DFT results

DFT (PBEsol) predicts that In3Al2N3P2 (space group Cm, #8) has an E_f of -0.33 eV per atom.
WC predicts that a sheet of Sn2GeS3 has a calculated energy band gap of 1.33 eV.
B3PW91 gives β-bismuth niobate a calculated largest energy gap near the Fermi level of 4.303 eV and a calculated energy of the lowest unoccupied state relative to the highest occupied state of 4.303 eV. Measurements on BiNbO4 (P-1) find an optical gap of 3.36 eV (at an unstated temperature, by diffuse reflectance, on a polycrystal).
HSE06 hybrid DFT gives CdCu5As2S6Se2 (space group Pm, #6) (far configuration) a density of states N(E) averaged over approximately EF ± 0.4 eV of 0.188 states/eV per atom.
r2SCAN meta-GGA gives a (11-20)-oriented surface of CuGePS (space group R3m, #160) (t_film = 7.5 Å) a ⟨dNN⟩ of 2.238 Å, a vertical distance between the film's topmost and bottommost nuclei of 6.216 Å and a closest atom–atom distance of 2.162 Å.
DFT-LDA gives vanadium substituting for Ta in 1T-tantalum disulfide (space group P-3m1, #164) (1 out of 9) a density of states N(E) averaged over approximately EF ± 0.4 eV of 0.462 states/eV per atom, a degree of spin polarisation around EF of 0.04 %, a total magnetic moment per cell of 1.429 μB and a max. atomic spin moment ms of 1.133 μB.
MACE-MPA-0 (machine-learned potential) gives the Zn_Co defect (site 1 of 2) in LaYCo2 (space group C2, #5) (1 out of 14) a substitution energy E_sub of -0.28 eV.
r2SCAN meta-GGA predicts that the Va_V^{0} defect (site 1 of 4) in V8GaC4 (space group P-1, #2) (26-atom supercell) has a density of states N(E) averaged over approximately EF ± 0.4 eV of 0.678 states/eV per atom.
BEEF-vdW predicts that the V_Pd^{0} defect (site 1 of 4) in MoPd9Ag2 (space group P4/mmm, #123) (pure-element reservoirs, 24-atom supercell) (remark: doubtful: it includes the strain energy of another functional's geometry) has an E_form of 1.27 eV.
r2SCAN+D3(BJ) predicts that a neutral Li interstitial in RaSnF6 (space group R-3) (24-atom cell) has a total magnetic moment per cell of 1 μB and a max. atomic spin moment ms of 0.242 μB.
PET-OMat-S (machine-learned potential) predicts that the V_Cs^{0} defect (4-fold site) in Cs4ZnAs2 (space group R-3m, #166) (pure-element reservoirs, 28-atom supercell) has an E_form of 1.04 eV.
SevenNet-l3i5 (machine-learned potential) gives LaIrGeN (space group P4/nmm) a volume of 17.7 A^3/atom.
HSE12 gives the Sb_Bi defect in RhBiS (space group P2_13, #198) (1 out of 8) a calculated largest energy gap near the Fermi level of 1.164 eV and a calculated energy of the lowest unoccupied state relative to the highest occupied state of 1.164 eV.
WC gives a (110) film of MnAu8Cu2 (thickness ≈ 8 Å, indices referred to the ordered cell, Ag substituted for the outermost Au) a vacuum work function of 4.46 eV.
HSE06 hybrid DFT predicts that Sc2Cu4AlGa5 (space group Cmmm, #65) has a calculated energy band gap of 0.00 eV.
DFT (PBEsol) gives KGdS2 (space group R-3m) an a of 4.040 Å, a lattice parameter c of 21.74 Å, a crystal density of 4.223 g cm⁻³, a ⟨dNN⟩ of 2.864 Å and a closest atom–atom distance of 2.762 Å. Experiment gives it a = 4.075, c = 21.89 Å (α-NaFeO2 type, X-ray diffraction).
TASK predicts that Zn3V2O8 (space group Cmce) has a calculated largest energy gap near the Fermi level of 3.315 eV and a calculated energy of the lowest unoccupied state relative to the highest occupied state of 3.315 eV. Experiment gives it a band gap of 2.96 eV (powder, UV-vis absorption edge with integrating sphere).
DD-RSH-CAM predicts that orthorhombic magnesium germanium nitride (space group Pna2_1, #33) has a calculated largest energy gap near the Fermi level of 4.918 eV and a calculated energy of the lowest unoccupied state relative to the highest occupied state of 4.918 eV. Measurements on MgGeN2 (Pna21) find a band gap of 4.28 eV (film, optical transmittance).
DFT (PBEsol) predicts that the In_Pd defect in PtPdNi6 (space group P4/mmm, #123) (1 out of 4) has a density of states N(E) averaged over approximately EF ± 0.4 eV of 1.465 states/eV per atom, a degree of spin polarisation around EF of -53.65 %, a total magnetic moment per cell of 17.06 μB and a max. atomic spin moment ms of 0.704 μB.
DFT (PBEsol) predicts that Zn4SeS3 (space group Cm, #8) has an E_f of -0.77 eV per atom.
vdW-DF2 gives the Lu_Ba defect in Ba3NiO4 (space group R-3c, #167) (1 out of 12) a total magnetic moment per cell of 7 μB and a max. atomic spin moment ms of 1.250 μB.
HISS+SOC gives a (100)-oriented surface of platinum monoboride (space group I4/mmm, #139) (t_film = 9.5 Å) a calculated energy band gap of 0.00 eV.
DD-RSH-CAM predicts that Br substituting for S (8-fold site) in Rb6HgS4 (space group P63mc) (1 in 16) has a calculated largest energy gap near the Fermi level of 2.511 eV and a max. atomic spin moment ms of 0.033 μB.
r2SCAN meta-GGA gives PdFePt5 (space group Cm, #8) (remark: doubtful: it includes the strain energy of another functional's geometry) a mixing energy relative to PdPt6 and PdFe6 in the C2/m structure of -126.8 meV atom⁻¹.